DFT results

tetragonal CoTa2O6 (P42/mnm), spin-paired calculation | PBEsol0 | computed electronic band gap 0.00 eV; vs experiment: CoTa2O6 (P42/mnm): optical gap 3.22 eV (taking the gap as direct, at an unstated temperature, by diffuse reflectance, on a powder)